Calculated properties

r2SCAN+rVV10 predicts that triclinic MgSe₅Si₂ (#2) has a net spin moment of 0.00 μ_B/atom.

r2SCAN predicts that beta-Sn (#141) has a formation enthalpy of 0.13 eV/atom. Experimentally, Sn (grey tin, Fd-3m) has a formation enthalpy of -2.09 kJ/mol (298 K, relative to white tin).

r2SCAN+DMFT at 600 K with a fixed double counting predicts that orthorhombic CrMoSi (#62) (double counting: fixed, bands: r2scan, kelvin: 600) has a share of the density of states projected onto magnetic ions at the poorer gap edge in dynamical mean-field theory (0 if there is no gap or a wide band sets it) of 0.00 %.

r2SCAN predicts that orthorhombic Mg₃Mo (#63) has a ρ_calc of 3.70 g/cm³, a signed distance to the hull of all other phases (positive above) of 257 meV per atom, an energy of cohesion of 2.43 eV/atom and an electronic DOS g(E_F) of 0.32 per eV per atom.

r2SCAN predicts that cubic Mn₂O₇Y₂ (#227) has a net spin moment of 0.55 μ_B/atom. Experiment gives it a saturation moment per atom of 0.4818 μB (powder, 5 K, magnetization versus field).

r2SCAN+rVV10 gives NbVS4 (Pmma) an average volume per atom of 18.8 A^3/atom.

r2SCAN gives orthorhombic Cr₂P (#58) a bulk modulus B_0 of 89 GPa.

r2SCAN+U predicts that monoclinic CoF₇MnY (#14) has a maximum local magnetic moment of 4.26 Bohr magnetons and an energy advantage of parallel spin alignment over the best alternative arrangement of -16 meV per magnetic atom.

r2SCAN+rVV10 predicts that o'-O₅P₂ (#62) has a formation enthalpy of -2.16 eV/atom. As measured, P4O10 (phase not stated) has a formation enthalpy of -2984 kJ/mol, or -2.209 eV/atom (298 K).

PBEsol+DMFT at 600 K with J = 0.58 eV and a fixed double counting, paramagnetic predicts that MnRu3 (Pm-3m) (j: 0.58, double counting: fixed, bands: pbesol, kelvin: 600) has a PM-state E_gap (DMFT) of 0.0 eV, a DFT+DMFT mass enhancement factor of 1.70, a DMFT-calculated electronic heat capacity coefficient per f.u. of 23.6 mJ/(mol K²), a largest long-lived local moment along one axis in paramagnetic DMFT of 1.03 Bohr magnetons and a highest DMFT-calculated instantaneous local moment along the quantization axis of 2.25 Bohr magnetons.

r2SCAN gives ZrFe4Be8 (I4/mmm) a ρ_calc of 4.96 g/cm³, an energy of cohesion of 4.40 eV/atom and an electronic DOS g(E_F) of 0.346 per eV per atom.

r2SCAN+U predicts that orthorhombic BiFe₁₂O₁₉ (#63) has a calculated direct band gap of 0.78 eV.

r2SCAN+rVV10 predicts that hexagonal O₇RuTeTi (#186) has a ρ_calc of 4.90 g/cm³, a signed distance to the hull of all other phases (positive above) of 271 meV per atom and an energy of cohesion of 4.93 eV/atom.

r2SCAN+U+rVV10 gives tetragonal Cl₄OV₂ (#84) a formation enthalpy of -1.72 eV/atom.

r2SCAN+DMFT at 600 K with a fixed double counting, paramagnetic predicts that orthorhombic B₂CoTa (#62) (double counting: fixed, bands: r2scan, kelvin: 600) has a PM-state E_gap (DMFT) of 0.0 eV, a DFT+DMFT mass enhancement factor of 1.20, a DMFT-calculated electronic heat capacity coefficient per f.u. of 3.1 mJ/(mol K²), a largest long-lived local moment along one axis in paramagnetic DMFT of 0.11 Bohr magnetons and a highest DMFT-calculated instantaneous local moment along the quantization axis of 1.39 Bohr magnetons.

r2SCAN+rVV10 predicts that orthorhombic Bi₄O₅S (#29) has a formation enthalpy of -1.21 eV/atom.

r2SCAN+rVV10 predicts that Mo2SiO7 (C2) has a net spin moment of 0.00 μ_B/atom.

r2SCAN+rVV10 predicts that monoclinic CoS₆Ta₂ (#6) has a formation enthalpy of -0.97 eV/atom.

r2SCAN gives Ta3CoB4 (I41/amd) a net spin moment of 0.00 μ_B/atom.

r2SCAN+rVV10 predicts that monoclinic AuOSb (#14) has a formation enthalpy of -0.76 eV/atom.

r2SCAN predicts that orthorhombic N₄Ta₃ (#65) has a ρ_calc of 12.39 g/cm³, a signed distance to the hull of all other phases (positive above) of 150 meV per atom, an energy of cohesion of 7.31 eV/atom and an electronic DOS g(E_F) of 0.30 per eV per atom.

r2SCAN predicts that HfZr8Os3B12 (Pmm2) has a formation enthalpy of -0.91 eV/atom.

r2SCAN gives rhombohedral ordered FeGe₀.₂Si₀.₈ (#166) an average volume per atom of 10.4 A^3/atom.

r2SCAN predicts that monoclinic AlBrF₄(110) surface (#14) has a γ_surf of 0.43 J m-2.